{"formula": "monoclinic GeSi₄C", "sg": "Cm", "xc": "PET-MAD-S 1.6 (machine-learned potential)", "lowest optical phonon at the zone centre (negative if imaginary) [cm⁻¹]": 137.9}
{"formula": "trigonal CuCo", "sg": "P-3m1", "case": "(10-10) surface plane, thickness t = 4.3 Å", "xc": "PBE", "work function [eV]": 3.86}
{"formula": "orthorhombic nickel monosilicide", "sg": "Pnma", "case": "(100) surface plane, thickness t = 10.4 Å", "xc": "revPBE", "remark": "doubtful: it includes the strain energy of another functional's geometry", "surface energy [J/m2]": 1.93}
{"formula": "monoclinic germanium phosphide", "sg": "C2/m", "case": "freestanding sheet, 2-layer-thick film", "xc": "optB86b-vdW", "electron affinity [eV]": 4.34}
{"formula": "4H-germanium", "xc": "MACE-MPA-0 (machine-learned potential)", "volume [Å³/atom]": 23.5, "expt.": "Ge (Fd-3m): volume = 22.63 Å³/atom (diffraction)"}
{"formula": "thortveitite (scandium disilicate)", "sg": "C2/m", "case": "(110) surface plane, thickness t = 5.1 Å", "xc": "PBEsol", "mean distance to the nearest neighbour [Å]": 1.706, "distance between the film's outermost nuclei [Å]": 4.029, "shortest distance between two atoms [Å]": 1.628}
{"formula": "orthorhombic tungsten disulphide", "sg": "Pmn2₁", "xc": "PBE+D3(BJ)", "volume [Å³/atom]": 17.8, "expt.": "WS2 (R3m): volume = 17.74 Å³/atom (diffraction)"}
{"formula": "Ga2Al2N3P", "sg": "P3m1", "case": "S substituting for P, 1 in 4", "xc": "LDA", "density of states within about 0.4 eV of the Fermi level [states/eV per atom]": 0.085}
{"formula": "tetragonal CuAgTi₄", "sg": "P4/mmm", "case": "(110) surface plane, thickness t = 6.2 Å", "xc": "optB88-vdW", "work function [eV]": 4.08}
{"formula": "orthorhombic Ga₃PAs₂", "sg": "Imm2", "case": "(100) surface plane, thickness t = 4.0 Å", "xc": "PBEsol", "surface energy [J/m2]": 0.60}
{"formula": "CuTiGe", "sg": "Cmcm", "case": "(100) surface, 7.5 Å film", "xc": "PBEsol", "work function [eV]": 3.92}
{"formula": "orthorhombic nickel chromate", "sg": "Cmcm", "xc": "PBEsol", "lattice constant a [Å]": 5.430, "lattice constant b [Å]": 8.088, "lattice constant c [Å]": 6.055, "expt.": "a = 5.484, b = 8.22 Å (powder, X-ray diffraction, on the paper's own axes)"}
{"formula": "monoclinic GeSiN₂O", "sg": "P2₁", "case": "(100) surface plane, thickness t = 19.2 Å", "xc": "PBEsol", "mean distance to the nearest neighbour [Å]": 1.700, "distance between the film's outermost nuclei [Å]": 17.76, "shortest distance between two atoms [Å]": 1.618}
{"formula": "rhombohedral ZrHfBa₈O₁₂", "sg": "R-3", "xc": "SevenNet-0 (machine-learned potential)", "energy of formation [eV/atom]": -2.87}
{"formula": "monoclinic nickel(II) tungstate", "case": "(001) surface plane, thickness t = 9.8 Å", "xc": "r²SCAN", "remark": "not the ground state", "largest spin moment on one atom [μB]": 1.610}
{"formula": "HgZnSSe", "sg": "P3m1", "case": "(11-20) surface, 10.1 Å film", "xc": "RPBE", "ionization energy [eV]": 5.40}